Calculated properties

LaAuCdAs2 (P3m1) by vdW-DF2 -> electronic DOS in a window of about ±0.2 eV centered on the Fermi energy 0.054 states/eV per atom, Hill shear modulus 17.84 GPa, aggregate Young's modulus Y (VRH) 46.76 GPa, elastic stiffness coefficient c11 87.10 GPa, elastic stiffness coefficient c12 41.86 GPa, elastic stiffness coefficient c13 19.08 GPa
Ni6Cu5Al (Immm), +1% uniaxial strain along [010] by EAM (force field) -> total energy per atom referenced to zero strain 0.324 meV per atom, uniaxial tensile stress (negative in compression) 0.885 GPa
ordered In0.25Ga0.75P0.5As0.5 (R3m) by DFT-PBEsol -> mean atomic volume 22.7 Å^3/atom
Hf5TaVC3 (P3m1) by vdW-DF2 -> computed Eg 0.00 eV
ordered KInS1.5Te0.5 (C2), (010) biaxial strain, ε = +1% by DFT-HSE06 -> computed Eg 2.78 eV
LuRu2GeSi (I4mm) by DFT-r2SCAN -> mean atomic volume 16.7 Å^3/atom
Li4Sc3InTe8 (C2/m) by DFT-HSE06 -> computed direct gap Eg,dir 0.525 eV, directionally averaged hole effective mass (harmonic mean) 0.319 m_0
NaLiMoO4 (I-4) by DFT-r2SCAN (remark: doubtful) -> directionally averaged hole effective mass (harmonic mean) 6.778 m_0
Pb3ZrTi2O9 (Cmmm), at 6 GPa by WC (remark: doubtful) -> electron effective mass 0.65 m_0
Ni7PtSn8 (P-3m1), -1.5% axial strain in the [1-100] direction by r2SCAN+SOC -> electronic DOS in a window of about ±0.4 eV centered on the Fermi energy 0.439 states/eV per atom
CrAsS4 (C2/m), started as C2/m (form 1) by DFT (LDA) -> largest local magnetic moment (spin contribution) 2.694 Bohr magnetons
MnCoN2 (I-42d) by optB86b-vdW -> computed Eg 0.00 eV
BiTe (Fm-3m), (001) biaxial strain, ε = -1.5% by DFT-r2SCAN -> mean atomic volume 33.0 Å^3/atom [experimental value: unstrained BiTe (Fm-3m): volume 33.85 Å³/atom (diffraction)]
C2H2N4O12 (P21/c), -2.4% biaxial strain in the (010) plane by DFT-r2SCAN -> electron effective mass 7.01 m_0
Mo2Ga2C (P63/mmc) by DFT (LDA) (remark: doubtful: it includes the strain energy of another functional's geometry) -> formation enthalpy -0.20 eV atom⁻¹
GaNbO4 (C2/m), -0.75% axial strain in the [100] direction by DFT-HSE06 -> mean atomic volume 12.4 Å^3/atom [experimental value: unstrained GaNbO4 (C2): volume 12.59 Å³/atom (diffraction)]
GeI4 (C2/c) by r2SCAN+D3(BJ) -> electron effective mass 1.49 m_0
ZnSe (P6_3mc), -0.8% axial strain in the [11-20] direction by DFT-PBEsol -> wavenumber of the lowest-lying optical phonon at the Brillouin zone centre (negative if imaginary) 20.72 cm⁻¹
Mn2Zr2CSi2 (I4/mmm) by DFT-PBEsol -> lattice parameter along the a axis 3.763 Å, unit-cell edge length c 13.44 Å, mass density 6.292 g/cc, average nearest-neighbor distance 2.175 Å
ordered In2.5Al0.5As0.5P3.5 (R3m) by DFT-r2SCAN -> mass density 4.324 g/cc, average nearest-neighbor distance 2.481 Å, lattice parameter along the a axis 4.192 Å, unit-cell edge length c 67.60 Å, mean distance d_avg of the 4 nearest atoms from the As site 2.403 Å
C6Br6 (P21/c), -1.5% biaxial strain in the (100) plane by HSE06+D3 -> computed Eg 3.58 eV
HfZrTiSe6 (Cm), under uniaxial strain of +2% in the [100] direction, other dimensions fixed by rev-vdW-DF2 -> computed Eg 0.00 eV
α-N (Pa-3), -2.4% axial strain in the [110] direction by DFT (LDA) -> computed direct gap Eg,dir 7.028 eV [experimental value: N2 (Pa-3): optical gap 8.5 eV (film, 6 K, VUV absorption)]
RuPtPdCu (F-43m) by r2SCAN+rVV10 -> mean atomic volume 14.3 Å^3/atom
NbMo8 (I4/mmm), (001) biaxial strain, ε = -0.5% by DFT-r2SCAN -> lattice parameter along the a axis 9.450 Å, unit-cell edge length c 3.177 Å, mass density 10.07 g/cc, average nearest-neighbor distance 2.711 Å, minimum first-shell distance around Mo 2.688 Å, longest Mo–X distance (X = first-shell neighbor) 2.760 Å
UNi2Ge2 (I4/mmm), +3% biaxial strain in the (100) plane by DFT (LDA) -> electronic DOS in a window of about ±0.4 eV centered on the Fermi energy 1.745 states/eV per atom, largest local magnetic moment (spin contribution) 1.762 Bohr magnetons
Fe2WCSn (P4/mmm), -2% biaxial strain in the (001) plane by DFT-PBEsol -> lattice parameter along the a axis 3.850 Å, unit-cell edge length c 4.133 Å, mass density 11.56 g/cc, average nearest-neighbor distance 2.113 Å, minimum first-shell distance around C 1.925 Å, longest C–X distance (X = first-shell neighbor) 2.067 Å
C6F6 (P2_1/c) by HSE06+D3(BJ) -> computed Eg 4.72 eV [experimental value: C6F6 (fluorographene): optical gap 3.1 eV (fluorinated graphene paper, approximate, optical transmission)]
SrIn2 (P6/mmm) by DFT-r2SCAN (remark: doubtful: it relaxed to a cell whose proportions differ from the given one's by over 8%) -> electronic DOS in a window of about ±0.2 eV centered on the Fermi energy 0.477 states/eV per atom, average Fermi velocity 7.346 10⁵ m/s, Hill shear modulus 17.20 GPa, aggregate Young's modulus Y (VRH) 42.53 GPa, elastic stiffness coefficient c11 89.00 GPa, elastic stiffness coefficient c12 22.42 GPa
SnSi5C3Ge3 (P3m1) by DFT-r2SCAN -> mean atomic volume 15.7 Å^3/atom
PbZn2SSe2 (P3m1) by mBEEF -> computed Eg 0.00 eV
W2Ru7Ni (P3m1) by SevenNet-0 (machine-learned potential) -> elastic stiffness coefficient c44 30.16 GPa, Poisson's ratio (Hill) 0.446, isotropic aggregate VP 4.821 km s⁻¹, aggregate shear-wave velocity VS 1.504 km s⁻¹, elastic-constant Debye temperature TD 210.6 K